Crystal; Space group; System; Theory; Remark; Result; measured
MnVAs2Br2; Pm; -; SevenNet-0 (machine-learned potential); doubtful: it relaxed to a cell whose proportions differ from the given one's by over 8%; V/N 20.5 Å^3/atom; -
Bi2O2Te (bismuth oxytelluride); I4/mmm; -; PBEsol; -; "ρ 9.627 g/cm³; ⟨dNN⟩ 2.552 Å; unit-cell parameter a 3.973 Å; lattice parameter c 12.62 Å; average distance from the Te site to its 20 nearest neighbors 3.647 Å"; a = 3.98, c = 12.7 Å (tetragonal layered)
WNb3; P4/mmm; (100) in-plane biaxial strain of +0.8%; r²SCAN; -; "DOS within ~0.2 eV of EF 1.086 states/eV per atom; elastic strain energy 0.727 meV/atom; mean biaxial stress (tension positive) 0.885 GPa"; -
cubic lead hafnate; -; external pressure of 3 GPa; PBE; -; V/N 14.0 Å^3/atom; PbHfO3 (Pbam) at ambient pressure: volume 14.10 Å³/atom (100 K, diffraction)
cubic HfO2; Fm-3m; at 8 GPa; PBE; -; "lowest optical phonon frequency at Γ (imaginary shown as negative) 256.6 cm-1; direction-averaged optical dielectric constant 5.227"; HfO2 (phase not stated) at ambient pressure: electronic permittivity 4 (refractive index squared)
cubic vanadium nitride; -; -; PET-OMat-S (machine-learned potential); -; V/N 8.8 Å^3/atom; volume 8.82 Å³/atom (293 K, diffraction)
Cs2Tl2Br3Cl3; Fmm2; -; MACE-MPA-0 (machine-learned potential); -; V/N 39.5 Å^3/atom; -
CoZn3O4; Pm; -; PBEsol; doubtful; DOS within ~0.4 eV of EF 0.156 states/eV per atom; -
Mn2Co4TlGa; R-3m; -; r²SCAN; doubtful: it includes the strain energy of another functional's geometry; formation energy per atom 0.05 eV/atom; -
SrNbSbS6; P312; +3% uniaxial deformation along [0001], cell otherwise fixed; PBEsol; -; "elastic strain energy 2.572 meV/atom; uniaxial stress (+ tensile, − compressive) 1.124 GPa"; -
body-centered cubic molybdenum; -; -; MACE-MPA-0 (machine-learned potential); -; V/N 15.6 Å^3/atom; volume 15.58 Å³/atom (diffraction)
LaVZn2; P4/mmm; lattice fixed to that of LaMnZn2; WC; doubtful; DOS within ~0.2 eV of EF 1.085 states/eV per atom; -
Na3MnCPO7; P21/m; +2% uniaxial strain along [001]; PBE0; -; net spin moment 0.38 μ_B/atom; -
Pb2ScVO6; Amm2; -; RPBE; -; theoretical min. direct gap 2.440 eV; -
Ta2O5 (tantalum pentoxide); Cmmm; (001) in-plane biaxial strain of +0.8%; PBEsol; -; lowest optical phonon frequency at Γ (imaginary shown as negative) 20.24 cm-1; -
InAl5N5As; P3m1; -; r²SCAN; -; V/N 12.8 Å^3/atom; -
MoPt2-type VPt2; Immm; +2.4% biaxial strain in the (100) plane; LDA; -; V/N 14.3 Å^3/atom; unstrained VPt2 (Immm): volume 14.39 Å³/atom (diffraction)
TiNi3; Pm-3m; on the lattice of TiPt3; EAM (force field); -; bulk modulus B0 66 GPa; -
Bi2FeAlO6; P4/mmm; external pressure of 8 GPa; PBEsol+U; doubtful; net spin moment 0.50 μ_B/atom; -
Ag3Cu5O4; Cm; (001) in-plane biaxial strain of -1.5%; PBEsol; doubtful: the gap is so narrow that the bands may be inverted; conduction-band effective mass 0.70 m₀; -
SnGeO2; -; 2D sheet; r²SCAN; -; conduction-band effective mass 0.92 m₀; -
HfZrO4 (HZO); P-421m; -; PBEsol; -; "ρ 7.369 g/cm³; ⟨dNN⟩ 2.079 Å; unit-cell parameter a 4.832 Å; lattice parameter c 6.442 Å; average distance from the Zr site to its 6 nearest neighbors 2.098 Å"; -
Hg3S2Te; C2; P1 atomic arrangement with 13% mixed pairs; PBE+D3(BJ); -; "direction-averaged hole mass mh (harmonic mean) 0.832 m₀; energy per atom referenced to the C2-ordered phase with 27% unlike pairs -3.047 meV/atom"; -
ZrTiO4; I-4m2; -1.6% biaxial strain in the (001) plane; PET-OMAD-S (machine-learned potential); -; V/N 12.6 Å^3/atom; -
alpha-cristobalite-like carbon dioxide; -; uniaxially strained by +1.5% along [001]; PBE; -; "unit-cell parameter a 4.066 Å; lattice parameter c 5.740 Å; ρ 3.081 g/cm³; ⟨dNN⟩ 1.383 Å; minimum first-shell distance around C 1.383 Å; longest C–neighbour distance in the first coordination sphere 1.430 Å"; unstrained CO2 (dry ice, Pa-3): density 1.563 g/cm³
AlN (aluminum nitride); P63/mmc; starting from the NiAs-type structure; GW (G0W0 from PBE); -; theoretical min. direct gap 6.555 eV; AlN (F-43m): smallest direct gap 5.93 eV (film, spectroscopic ellipsometry)
Ti2SiGe; C2/m; -; r²SCAN; -; V/N 15.2 Å^3/atom; -
Ge3Si; P3m1; +2.4% uniaxial deformation along [1-100], cell otherwise fixed; GFN1-xTB (tight binding); doubtful: so small a gap may close between the k-points; theoretical electronic band gap 0.05 eV; -
Cr3Fe2B; P4132; -; PBE; -; formation energy per atom 0.09 eV/atom; -
stishovite (silica); P42/mnm; sheared by +3.6% between the [001] and [100] axes; PBE; -; "elastic strain energy 7.459 meV/atom; shear stress σs 8.226 GPa"; -
ZnSiN2 (zinc silicon nitride); P-6m2; -; PBE+D3(BJ); -; V/N 11.5 Å^3/atom; -
Ta2NbN3; P-6m2; -; PET-OMat-S (machine-learned potential); -; formation energy per atom -0.95 eV/atom; -